Simulation summary

Formula & Space group & System & observed & Method & Remark & Result \\
\hline
cubic zirconium carbide & - & - & bulk modulus 220 GPa (single crystal, 298 K) & PBEsol & - & B$_{0}$ 237 GPa \\
tetragonal K$_{2}$PtBr$_{4}$ (potassium tetrabromoplatinate(II)) & P4/mmm & (001)-plane biaxial strain: -1% & - & LAK & - & strain energy 0.910 meV atom⁻¹; average in-plane stress (tensile positive) -0.390 GPa \\
trigonal AlYN$_{2}$ & P3m1 & (0001)-plane biaxial strain: +1% & - & PBEsol & - & B$_{0}$ 134 GPa \\
rhombohedral ordered Mg$_{0.5}$Zn$_{0.5}$O & R$\bar{3}$m & ε_[1$\bar{1}$00] = +1.6%, uniaxial & Mg0.5Zn0.5O (alloy, P63mc): band gap 4.5 eV (film) & optB88-vdW & - & calculated minimum direct band gap 3.015 eV \\
C54-titanium disilicide & - & at 12 gigapascals & - & PBEsol & without LO-TO splitting & highest Γ-point phonon frequency 489 cm⁻¹ \\
rock-salt niobium carbide & - & - & formation enthalpy -33.2 kcal/mol (298 K) & RPBE & - & formation energy from the elements -0.62 eV per atom \\
trigonal ZnHg$_{2}$S$_{3}$ & P3m1 & - & - & PBEsol & - & calculated minimum direct band gap 0.216 eV \\
YScAlN3 & P3m1 & - & - & PBE & - & electron effective mass 0.28 mₑ \\
tetragonal AlBP$_{2}$ & P$\bar{4}$m2 & - & - & r2SCAN & - & directionally averaged hole effective mass (harmonic mean) 0.318 mₑ \\
antifluorite lithium sulfide & Fm$\bar{3}$m & +2.4% (111) biaxial strain, out-of-plane dimension fixed & - & PBEsol & - & directionally averaged hole effective mass (harmonic mean) 0.727 mₑ; strain energy 5.475 meV atom⁻¹; average in-plane stress (tensile positive) 2.293 GPa \\
silver subfluoride (Ag2F) & P-3m1 & +2% uniaxial strain along [1-100], other dimensions held & - & MACE-MPA-0 (machine-learned potential) & - & lowest Γ-point phonon frequency excluding acoustic modes (imaginary reported as negative) 77.40 cm⁻¹ \\
rhombohedral InNaSe$_{2}$ & R$\bar{3}$m & at 2 gigapascals & InNaSe2 (R-3m) at ambient pressure: volume 23.79 Å³/atom (diffraction) & PET-OMAD-S (machine-learned potential) & - & atomic volume 22.8 Å^3/atom \\
InAl2P2N & P3m1 & - & - & PBEsol & - & calculated density 3.651 g/cc; average nearest-neighbor distance 2.167 angstrom; cell parameter a 3.751 angstrom; lattice constant c 9.137 angstrom; ⟨d$_{NN}$⟩ (N site, 4-fold coordination) 2.164 angstrom \\
3C-silicon carbide & F$\bar{4}$3m & ε_[001] = -1%, uniaxial & unstrained SiC (3C, F-43m): electron mobility 1000 cm²/(V s) (300 K, Hall mobility), hole mobility 40 cm²/(V s) (298 K) & PBEsol on HSE06 bands+SOC & - & electron mobility averaged over all directions at 300 K 2652 cm2/V·s; μ$_{n}$ (∥ stress, 300 K) 1007 cm2/V·s; electron mobility μ$_{e}$ at 300 K averaged over directions normal to the stress axis 3474 cm2/V·s; isotropically averaged hole mobility (T = 300 K) 245.9 cm2/V·s; hole mobility along the stress direction at 300 K 251.8 cm2/V·s; μ$_{p}$ (⊥ stress, avg., 300 K) 242.9 cm2/V·s \\
fluorite CdF2 & Fm-3m & - & - & LDA & - & directionally averaged hole effective mass (harmonic mean) 2.804 mₑ \\
trigonal NiRu & P$\bar{3}$m1 & - & - & r2SCAN & - & average DOS within approximately ±0.2 eV of the Fermi level 1.321 states/eV per atom; ⟨v$_{F}$⟩ 2.941 10⁵ m/s \\
CoCuAl3 & P3m1 & - & - & LDA & - & average DOS within approximately ±0.2 eV of the Fermi level 0.267 states/eV per atom \\
tetragonal B$_{3}$N$_{2}$As & I$\bar{4}$m2 & +1.6% (001) biaxial strain, out-of-plane dimension fixed & - & WC & - & calculated minimum direct band gap 1.020 eV \\
tetragonal TaTiC$_{2}$ & P4/mmm & - & - & PBEsol & - & intrinsic resistivity at 300 K 13.6 micro-ohm cm \\
cubic ordered HgTe$_{0.75}$S$_{0.25}$ & P$\bar{4}$3m & - & - & LDA & - & isotropic shear modulus μ (Hill approximation) 13.40 GPa; Young's modulus (Voigt–Reuss–Hill average) 36.98 GPa; highest phonon frequency at q = 0 for the cell used in the calculation 230.4 cm⁻¹; alloy formation enthalpy from the F$\bar{4}$3m parent compounds HgTe and HgS 22.52 meV atom⁻¹; Hill-averaged Poisson ratio 0.380; polycrystalline longitudinal sound velocity 2.910 km s⁻¹ \\
hexagonal BaLiAs & P$\bar{6}$m2 & at 1.5 gigapascals & - & r2SCAN & - & directionally averaged hole effective mass (harmonic mean) 0.230 mₑ \\
cubic PbSr$_{3}$Se$_{4}$ & Pm$\bar{3}$m & - & - & PBEsol & doubtful & ε$_{∞}$ (isotropic average) 7.865; mean long-wavelength refractive index 2.804 \\
wurtzite cadmium sulfide & P6$_{3}$mc & at 2 gigapascals & - & PBEsol & - & ΔV/V$_{0}$ -2.989 % \\
tetragonal PdHf$_{2}$ & I4/mmm & - & - & PBEsol & without LO-TO splitting & highest Γ-point phonon frequency 173 cm⁻¹ \\